Computed values

compound  symmetry  system  measured  theory  remark  magnetization M [μB/atom]
hexagonal YFe5  P6/mmm, hexagonal  -  -  PBEsol  -  1.50
tetragonal Ba2Mn3As2O2  I-4m2, tetragonal  ε_[110] = -3%, uniaxial  -  PBE  -  0.40
rhombohedral Zr2V12Fe5  R-3m, rhombohedral  -  -  PBE  -  0.25
Heusler Ni2MnSb  -  -  saturation moment per atom = 0.925 μB (low-temperature magnetization)  PBEsol  -  0.96
tetragonal FePd2PtNi4  P4mm, tetragonal  ε_[001] = +1.5%, uniaxial  -  PBE  -  0.82
HgMnTe2  R3m  -  -  rSCAN  not the ground state  1.25
rhombohedral cerium monoxide  R3m, rhombohedral  external pressure of 3 GPa  -  PBEsol  not the ground state  0.06
L21 Ru2FeSn  -  -  saturation moment per atom = 0.825 μB (Heusler, 77 K, in a field of 7 kOe)  r2SCAN  -  1.09
hexagonal iron(II) telluride  P6_3/mmc, hexagonal  ε_[0001] = -0.5%, uniaxial  -  PBE+rVV10L  -  0.75
hexagonal Mn2CoNiGe2  P-6m2, hexagonal  -  -  rev-vdW-DF2  -  0.95
CoCu  P3m1  -  -  r2SCAN  -  0.91
tetragonal TaVSe5  I4mm, tetragonal  at the lattice parameters of TaNbSe5  -  optB86b-vdW  -  0.12
monoclinic chromium dibromide  C2/m, monoclinic  external pressure of 1.5 GPa  -  rVV10  not the ground state  1.33
rhombohedral Ni3AsO4F3  R3, rhombohedral  -  -  r2SCAN  -  0.00
Bi2RuFeO6  R3  -1.5% uniaxial strain along [0001]  -  LDA  -  0.39
MnTiO2Br2  Pmm2  -  -  rev-vdW-DF2  -  0.83
rhombohedral Cr7Ag6O14  R-3, rhombohedral  -  -  r2SCAN  -  0.74
orthorhombic RbCoSnF7  Cmcm, orthorhombic  -  -  r2SCAN  -  0.00
orthorhombic MnZnO2  Pmc2_1, orthorhombic  -3% equibiaxial strain in (001)  -  optB88-vdW  -  1.25
Sr2RhO4  I4/mmm  at 6 GPa  -  PBE  -  0.15
orthorhombic V2CuGe4  Cmcm, orthorhombic  -  -  PBE  -  0.00
tetragonal TaNb4VN6  P4/mmm, tetragonal  external pressure of 5 GPa  -  PBEsol  -  0.06
Cr3Pd7Au2  Pmmn  -  -  PBE  -  0.00
tetragonal cobalt fluoride  P4_2/mnm, tetragonal  +1.6% equibiaxial strain in (001)  -  PW91+U  -  1.00
rhombohedral MoSn3S8  R-3m, rhombohedral  -  -  WC  not the ground state  0.14
Mn4Co8Ga3Ge  R-3m  -  -  PBE  -  1.08
tetragonal Sr2MgReS6  I4/m, tetragonal  -  -  r2SCAN  -  0.10
monoclinic LiFeS2O8  C2/m, monoclinic  -  -  HSEsol  -  0.42
MnSe  F-43m  spins alternating (111) planes  -  AM05  -  0.00
Fe2Co5Pd3  P3m1  -  -  LDA  -  1.34
MnFeTe2  -  sheet, uniaxially strained in-plane by -1%, normal to a shortest lattice vector  -  PBEsol  -  0.95
rhombohedral Cr3FeO6  R3, rhombohedral  -2% equibiaxial strain in (0001)  -  PBE  -  0.20